compound & symmetry & functional & volume [Å³/atom] & measured \\
\hline
Li2GeSe3 & Cmc21 & r²SCAN & 23.7 & - \\
FeH$_{6}$Li$_{3}$Na & R-3m, rhombohedral & r²SCAN & 9.3 & - \\
BaNaO$_{6}$Si$_{2}$ & P4/mmm, tetragonal & r²SCAN & 10.3 & - \\
KMn2AsSe & I4mm & r²SCAN & 24.3 & - \\
AsBeH & R3m, rhombohedral & PBE & 18.1 & - \\
LuSe$_{2}$Tl & R-3m, rhombohedral & r²SCAN & 28.0 & - \\
ScNi2In & Fm-3m & PBEsol & 14.8 & - \\
BaPPt$_{3}$ & P4/nmm, tetragonal & r²SCAN & 19.5 & - \\
AlHf$_{2}$Ni$_{2}$Sb & P-4m2, tetragonal & r²SCAN & 17.9 & - \\
SnF$_{2}$ (tin difluoride) & Pna2$_{1}$, orthorhombic & r²SCAN & 18.0 & SnF2 (P212121): volume 18.11 Å³/atom (diffraction) \\
B$_{2}$GaNb$_{5}$ & I4/mcm, tetragonal & r²SCAN & 14.5 & - \\
K2BeF4 & Pnma & r2SCAN+rVV10 & 13.9 & volume 14.41 Å³/atom (diffraction) \\
LuO$_{6}$Ra$_{2}$Sb & Fm-3m, cubic & HSE06 & 15.0 & - \\
cubic double perovskite Ba$_{2}$BiLuO$_{6}$ & - & HSE06 & 15.4 & - \\
CaZnH4 & I-42m & r2SCAN+rVV10 & 11.5 & - \\
Ge$_{2}$I$_{5}$Tl & I4/mcm, tetragonal & r2SCAN+rVV10 & 35.7 & - \\
C$_{2}$Lu$_{2}$O$_{7}$ & P4$_{2}$/m, tetragonal & r²SCAN & 14.5 & - \\
YIn2 & P6/mmm & r²SCAN & 25.2 & - \\
NaSi2BO6 & P43 & r²SCAN & 11.5 & - \\
GaMg$_{3}$N$_{3}$ & R3m, rhombohedral & r²SCAN & 12.1 & - \\
La$_{3}$NPd & Pnma, orthorhombic & r²SCAN & 24.9 & - \\
Ba2ZnSb2 & Ibam & r2SCAN+rVV10 & 35.5 & volume 35.37 Å³/atom (200 K, diffraction) \\
WAs$_{2}$ (tungsten diarsenide) & C2/m, monoclinic & r²SCAN & 17.0 & - \\
RbCa2ScO4 & Cmmm & r2SCAN+rVV10 & 14.1 & - \\